{"compound": "roquesite (copper indium disulfide)", "system": "(110) facet, film 7.8 angstroms in thickness", "method": "HSE03", "computed energy gap [eV]": 1.55, "experimental value": "bulk CuInS2 (chalcopyrite, I-42d): band gap 1.5 eV"}
{"compound": "zinc-blende ZnS", "system": "(110) facet, film 5.7 angstroms in thickness", "method": "WC", "computed energy gap [eV]": 2.42, "experimental value": "bulk ZnS (zincblende, F-43m): band gap 3.68 eV (300 K)"}
{"compound": "cinnabar cadmium(II) telluride", "space_group": "P3₁21", "system": "(101̄0) facet, film 9.1 angstroms in thickness", "method": "GGA-PBEsol", "computed energy gap [eV]": 0.60, "experimental value": "bulk CdTe (F-43m): band gap 1.45 eV (bulk)"}
{"compound": "ordered GaTe₀.₅Se₀.₅", "space_group": "P3̄m1", "system": "2D form, 1 layer thick", "method": "PBE+D3(BJ)", "computed energy gap [eV]": 1.23, "experimental value": "GaTe0.5Se0.5 (alloy, monoclinic, C2/m): band gap 1.8 eV (nanostructure, photoluminescence)"}
{"compound": "Hf₂SnSiO₈", "space_group": "I4̄m2", "method": "HSE03", "computed energy gap [eV]": 4.83}
{"compound": "Ga₃AsSb₂", "space_group": "P3m1", "system": "(112̄0) facet, film 4.2 angstroms in thickness", "method": "PBE+D3", "computed energy gap [eV]": 1.12}
{"compound": "ordered BiBr₁.₅I₁.₅", "space_group": "Cm", "method": "PBE0@PBE", "computed energy gap [eV]": 3.63}
{"compound": "ordered Na₀.₇₅Li₀.₂₅F", "space_group": "Pm3̄m", "method": "HSE06+D3(BJ)", "computed energy gap [eV]": 8.87}
{"compound": "rock-salt sodium bromide", "system": "(001) facet, film 6.0 angstroms in thickness", "method": "HSE06@PBE", "computed energy gap [eV]": 5.40, "experimental value": "bulk NaBr (rock-salt, Fm-3m): band gap 7.5 eV (approximate)"}
{"compound": "Y₂ScInN₄", "space_group": "C2/m", "system": "(010) facet, film 8.4 angstroms in thickness", "method": "GGA-PBEsol", "computed energy gap [eV]": 0.45}
{"compound": "Al₂GaP₃", "space_group": "Cmc2₁", "method": "DFT-LDA", "computed energy gap [eV]": 1.55}
{"compound": "ordered Cd₀.₅Zn₀.₅Te", "space_group": "Pmn2₁", "system": "(100) facet, film 6.8 angstroms in thickness", "method": "r²SCAN", "computed energy gap [eV]": 2.39}
{"compound": "Rh", "system": "(111) film, about 11 Å thick, with Ir for the outermost Rh", "method": "GGA-PBE", "computed energy gap [eV]": 0.00}
{"compound": "Cd₅Hg₃SSeTe₆", "space_group": "P1", "method": "mBJ", "computed energy gap [eV]": 0.91}
{"compound": "SnSTe", "space_group": "P3m1", "system": "2D form, 2-layer slab", "method": "r2SCAN+D3(BJ)", "computed energy gap [eV]": 0.00}
{"compound": "BiGaO₃", "space_group": "C2/m", "system": "(001) facet, film 6.9 angstroms in thickness", "method": "HSE06@PBE", "computed energy gap [eV]": 3.72}